Calculated properties

| Compound | Space group | Case | Theory | Remark | Result | observed |
|---|---|---|---|---|---|---|
| LaAgO2 | R-3m | at 5 GPa | r2SCAN+D3(BJ) | - | mean atomic volume 18.3 Å³/atom | - |
| B2 indium(II) telluride | - | - | DFT-PBEsol | doubtful | D(E) averaged from about 0.2 eV below to about 0.2 eV above E<sub>F</sub> 0.561 states/eV per atom; total-energy difference E − E_I4/mcm 155.1 meV atom⁻¹ | - |
| GaAlN<sub>2</sub> | Cm | - | DFT-PBE | - | lowest zone-center optical phonon frequency (negative if imaginary) 151.6 1/cm; ε<sub>∞</sub> (isotropic average) 5.191; n<sub>avg</sub> (long-wavelength limit, mean over directions) 2.278 | Al0.5Ga0.5N (alloy, P63mc): electronic permittivity 4.4 (film, in the basal plane, infrared ellipsometry) |
| L10 PdZn | P4/mmm | +1.6% uniaxial strain along [001], other dimensions held | rVV10 | without LO-TO splitting | highest Γ-point phonon frequency 185 1/cm | - |
| HfTi<sub>7</sub>N<sub>8</sub> | P2/m | - | PET-OMAD-S (machine-learned potential) | - | bulk modulus B 263 GPa | - |
| AlN | F-43m | -0.8% biaxial strain in the (001) plane | DFT-PBEsol | - | lowest zone-center optical phonon frequency (negative if imaginary) 655.8 1/cm; ε<sub>∞</sub> (isotropic average) 4.625 | unstrained AlN (zinc blende, F-43m): electronic permittivity 4.2 |
| HfTaCN | P3m1 | - | DFT-PBE | - | mean atomic volume 11.9 Å³/atom | - |
| HfZr<sub>4</sub>C<sub>2</sub>N<sub>3</sub> | Cm | - | DFT-PBE | - | ΔH<sub>f</sub> -1.46 eV atom⁻¹ | - |